Computed values

PBEsol gives SrYAgSe3 (Cmcm) (+1% biaxial strain in the (100) plane) a hole effective mass (harmonic mean over directions) of 0.362 m₀, a ΔE vs. the undeformed cell of 1.345 meV per atom and an average in-plane normal stress (+ tensile, − compressive) of 0.908 GPa. r2SCAN+D3(BJ) gives monoclinic Ga6As3P2Sb (Cm, no. 8) a median of the optical transition energies of 3.555 eV. PBEsol gives monoclinic Sn2InAlBa4P2 (Pm, no. 6) a first-shell ⟨d⟩ at the P site of 2.385 Å. HSE06 gives rhombohedral PrRbSe2 (R-3m, no. 166) (at 1.5 GPa) a total magnetic moment per atom of 0.50 μ_B/atom. PET-MAD-S 1.6+D3(BJ) (machine-learned potential) predicts that monoclinic C8H10N2 (P21/c, no. 14) (at 2 GPa) has a cell volume per atom of 7.8 Å³ per atom. When C8H10N2 (P21/c) at ambient pressure is measured, the volume is 9.35 Å³/atom (295 K, diffraction). SevenNet-l3i5+D3(BJ) (machine-learned potential) predicts that trigonal Ga2Mg2O2Se3 (P-3m1, no. 164) has an elastic tensor component C44 of 6.62 GPa and a VRH Poisson's ratio of 0.324. HISS gives triclinic C10H14O4Pt (P-1, no. 2) (at 2 GPa) a theoretical lowest direct bandgap of 4.011 eV. PET-OMAD-S (machine-learned potential) predicts that cubic Sn4In4SbP3 (P-43m, no. 215) has a formation energy per atom of 0.33 eV atom⁻¹. PBEsol+DMFT predicts that tetragonal Al5Co4Mn (P4/mmm, no. 123) (uniaxial strain ∥ [100]: -0.75%) has a largest persistent d-electron local moment in the paramagnet of 1.977 Bohr magnetons and a max. instantaneous d moment of 2.580 Bohr magnetons. r2SCAN predicts that hexagonal Co6NiGe (P-6m2, no. 187) (biaxially strained by -0.75% in the (0001) plane) has a cell volume per atom of 10.9 Å³ per atom. WC gives cubic CuCo7 (Fm-3m, no. 225) a total magnetic moment per atom of 1.37 μ_B/atom. HSE06 predicts that cubic AlAgPtRh (F-43m, no. 216) (at 15 GPa) has a cell volume per atom of 14.0 Å³ per atom. LDA predicts that tetragonal PdRhAs (P4/nmm, no. 129) (uniaxial strain ∥ [100]: +1.6%) has a cell volume per atom of 14.9 Å³ per atom. WC gives RhNi2Cu5 (C2/m) (remark: doubtful: it includes the strain energy of another functional's geometry) a formation energy per atom of 0.06 eV atom⁻¹. OFR2 gives tetragonal Al2Ge2O7 (P43212, no. 96) a CBM effective mass of 0.33 m₀. LDA gives cubic SiH4 (I-43m, no. 217) (at 1 GPa) a theoretical band gap of 5.31 eV. N12 gives tetragonal Al7PSb6 (I-4m2, no. 119) (uniaxial strain ∥ [100]: +1.5%) a theoretical band gap of 0.78 eV. HSE03 gives tetragonal Bi5InSr2 (I4/mmm, no. 139) (Fmmm symmetry prior to relaxation) a cell volume per atom of 31.6 Å³ per atom. PBEsol predicts that orthorhombic SO2 (Fdd2, no. 43) (remark: doubtful) has a hole effective mass (harmonic mean over directions) of 3.566 m₀. HISS predicts that CTe2 (Cmce) (at 4 GPa) has an electronic DOS in a window of about ±0.2 eV centered on the Fermi energy of 0.092 states/eV per atom. LDA predicts that tetragonal AlZn2Ti5 (I4/mmm, no. 139) has an electronic DOS in a window of about ±0.2 eV centered on the Fermi energy of 1.069 states/eV per atom. vdW-DF2 gives rhombohedral V2Ti2C3N (R-3m, no. 166) a cell volume per atom of 9.9 Å³ per atom. optB88-vdW gives orthorhombic GaPtMo (Cmmm, no. 65) a theoretical band gap of 0.00 eV. PBEsol gives MnPtNi2 (P4/mmm) an electronic DOS in a window of about ±0.2 eV centered on the Fermi energy of 1.064 states/eV per atom, a ⟨v_F⟩ of 2.737 10⁵ m/s, a spin polarization near E_F of 16.87 %, a maximum atom-resolved spin moment of 3.276 Bohr magnetons, a magnetocrystalline anisotropy energy (positive for an easy axis) of 0.603 meV per atom and a magnetocrystalline anisotropy energy density (positive for an easy axis) of 7.986 MJ/m³. rVV10 gives dry ice (CO2) a CBM effective mass of 0.71 m₀. PBEsol gives trigonal TiNaS2 (P-3m1, no. 164) a K_0 of 67 GPa. LDA predicts that fluorite-type Al2Pt (Fm-3m, no. 225) (uniaxial strain ∥ [111]: +1%) has an electronic DOS in a window of about ±0.2 eV centered on the Fermi energy of 0.391 states/eV per atom, a ⟨v_F⟩ of 9.989 10⁵ m/s, a ΔE vs. the undeformed cell of 0.851 meV per atom and a uniaxial stress (tension positive) of 1.416 GPa. PBEsol gives orthorhombic In4AuAgLa2 (Amm2, no. 38) a frequency of the lowest Γ-point optical mode (negative values denote imaginary frequencies) of 55.33 cm^-1. r2SCAN gives cubic Pt6ZnMg (Fm-3m, no. 225) (-2.4% (111) biaxial strain, out-of-plane dimension fixed) a mean nearest-neighbour (NN) spacing of 2.699 Å, a smallest first-neighbour distance of magnesium of 2.699 Å and a longest Mg bond length in the first coordination shell of 2.744 Å. r2SCAN gives tetragonal MoZr2Mg (P4/mmm, no. 123) (uniaxial strain ∥ [001]: +2.25%) an a of 3.421 Å, a c-axis length of 7.123 Å, a theoretical density of 6.029 g/cm³, a mean nearest-neighbour (NN) spacing of 2.938 Å, a smallest first-neighbour distance of molybdenum of 2.866 Å and a longest Mo bond length in the first coordination shell of 2.866 Å. rev-vdW-DF2 gives Sn3SeS3Te2 (P3m1) a formation energy per atom of -0.29 eV atom⁻¹. LDA gives trigonal Fe2RuBa3Se9 (P-3m1, no. 164) an electronic DOS in a window of about ±0.4 eV centered on the Fermi energy of 1.032 states/eV per atom, a spin polarization near E_F of -28.84 % and a maximum atom-resolved spin moment of 2.741 Bohr magnetons.